[r2SCAN meta-GGA] AsLi₂O₁₂SbSr₆ in #148, under biaxial strain of -0.8% in the (112̄0) plane: lattice constant c = 10.98 Å, density = 5.226 g/cm³, mean distance to the nearest neighbour = 2.086 Å, shortest distance from As to its first shell of neighbours = 1.866 Å, longest distance from As to its first shell of neighbours = 1.871 Å, strain normal to the (11-20) plane = 0.499 %
[DFT (PBE)] CoO₃Zr in #161: lattice constant c = 14.51 Å
[DFT (PBEsol)] barium triselenide in #113, [100] axis strained uniaxially by -1.5%: lattice constant c = 4.146 Å, density = 5.793 g/cm³, mean distance to the nearest neighbour = 2.624 Å, shortest distance from Ba to its first shell of neighbours = 3.298 Å, longest distance from Ba to its first shell of neighbours = 4.146 Å, mean transverse strain = 0.527 % [measured: unstrained BaSe3 (BaS3 type, P-421m): density = 5.52 g/cm³ (X-ray powder diffraction); unstrained BaSe3 (P-421m): a = 7.287, c = 4.252 Å (single crystal, single-crystal X-ray diffraction)]
[PBE+D3(BJ)] ordered FeSe₀.₂₅Te₀.₇₅ in #99, [100] axis strained uniaxially by -1.5%: lattice constant c = 12.29 Å, density = 7.286 g/cm³, mean distance to the nearest neighbour = 2.487 Å, shortest distance from Fe to its first shell of neighbours = 2.384 Å, longest distance from Fe to its first shell of neighbours = 2.574 Å, mean transverse strain = 0.608 %
[r2SCAN meta-GGA] CHfNTi in #160 (remark: doubtful): lattice constant c = 15.35 Å
[PBE+D3(BJ)] AlBAs2 in P-6m2 (remark: doubtful): lattice constant c = 6.699 Å
[DFT (PBEsol)] CsSi in I41/acd, +1.5% biaxial strain in the (100) plane: lattice constant c = 18.49 Å, density = 3.683 g/cm³, mean distance to the nearest neighbour = 3.057 Å, shortest distance from Si to its first shell of neighbours = 2.426 Å, longest distance from Si to its first shell of neighbours = 2.438 Å, strain normal to the (100) plane = -1.222 %
[DFT (PBEsol)] ordered W₀.₅Mo₀.₅Al₅ in #149, [112̄0] axis strained uniaxially by +1%: lattice constant c = 8.816 Å, density = 4.986 g/cm³, mean distance to the nearest neighbour = 2.736 Å, shortest distance from Mo to its first shell of neighbours = 2.732 Å, longest distance from Mo to its first shell of neighbours = 2.837 Å, mean transverse strain = -0.199 %